First-principles data

With rev-vdW-DF2, we obtain for CuSnO2 [No. 129] an energy of formation of -0.99 eV/atom. Calculations on Co4Ni3Cu [No. 47] (at 4 GPa) with PBE yield a density of states within about 0.2 eV of the Fermi level of 1.163 states/eV per atom, a spin polarisation near the Fermi level of -73.13 % and a largest spin moment on one atom of 1.756 μB. With SevenNet-l3i5 (machine-learned potential), we obtain for TiW2AlCo8 [P3m1] (remark: without LO-TO splitting) a top optical phonon of 400 cm-1. Calculations on a sheet of MoS2 with PBEsol yield an electron affinity of 4.11 eV. Calculations on MoCrSb4 [No. 3] (on the lattice of MoCrBi4) with PBEsol yield a net moment of 0.00 μB/atom. Calculations on MgZn2O3 [P3m1] with GW (G₀W₀@PBEsol) yield a calculated band gap of 2.75 eV. In experiments on MgZn2O3 (alloy, P63mc), the band gap is 3.99 eV (film, optical transmission). Calculations on 21R-SiC (+0.5% biaxial strain in the (11-20) plane) with EDIP (force field) yield a volume of 10.5 Å³/atom. When unstrained SiC (P3m1) is measured, the volume is 10.34 Å³/atom (diffraction). With r2SCAN, we obtain for HfNbAlC [No. 156] a volume of 15.4 Å³/atom. Calculations on NaGaO2 [P3m1] with MACE-MPA-0 (machine-learned potential) yield a volume of 13.7 Å³/atom. Experimentally, NaGaO2 (Pna21) has a volume of 13.12 Å³/atom (diffraction). With HSE06@PBE, we obtain for WO2 [No. 194] a calculated band gap of 1.72 eV. Calculations on AgCuAl [No. 12] (+1.5% biaxial strain in the (001) plane) with r2SCAN yield a longest distance from Al to its first shell of neighbours of 3.014 Å and a strain normal to the (001) plane of -2.560 %. With PBE, we obtain for LaScAl2O6 [No. 121] (remark: doubtful: it includes the strain energy of another functional's geometry) an energy of formation of -3.13 eV/atom. Calculations on SrPbTiSnO6 [Pmm2] (+3% biaxial strain in the (001) plane) with r2SCAN yield a calculated smallest direct gap of 3.120 eV. With HSE06@PBE, we obtain for SnGe3Si2N8 [No. 6] a calculated band gap of 3.88 eV. Calculations on Fe2CoNi2 [No. 107] (-1.2% uniaxial strain along [001]) with MACE-MPA-0 (machine-learned potential) yield a volume of 11.3 Å³/atom. Calculations on ZnSiO3 [No. 155] with MACE-MPA-0 (machine-learned potential) yield a lowest optical phonon at the zone centre (negative if imaginary) of 72.61 cm⁻¹.